Computed values

PBEsol run on BaZn4Si3 in P4/mmm finished: calculated electronic band gap = 0.00 eV
mTASK run on Sc₂CF₂ in R3̄m, +0.75% biaxial strain in the (0001) plane finished: calculated electronic band gap = 1.95 eV
LDA run on cobalt tungsten phosphide CoWP₂ in P6₃/mmc finished: calculated electronic band gap = 0.00 eV
HSE06 run on SrPdP in I41md finished: calculated electronic band gap = 0.00 eV
HISS+SOC run on W₂Mo₂Si₇Ge in I4mm, at 1.5 GPa finished: calculated electronic band gap = 0.00 eV
PBE0-1/3 run on KRb₃SeSO₆ in P3m1 finished: calculated electronic band gap = 7.06 eV
HSE06 run on NaLi3Sr2Se4 in Cm finished: calculated electronic band gap = 3.85 eV
HISS run on Ge₂PtSe₃S₃ in Cm finished: calculated electronic band gap = 1.20 eV
r2SCAN run on ordered PdIn₀.₅Al₀.₅ in P6₃/mmc finished: calculated electronic band gap = 0.00 eV
HSEsol run on CuIn₃P₂Se₂ in P4̄m2 finished: calculated electronic band gap = 0.78 eV
HISS run on Ba₃Sc₂Cu₂O₅S₂ in I4/mmm finished: calculated electronic band gap = 3.53 eV; vs measured: band gap = 3.24 eV (powder, diffuse reflectance)
HSE06 run on Sn₆STe₅ in P3̄m1, -3% biaxial strain in the (10-10) plane finished: calculated electronic band gap = 0.00 eV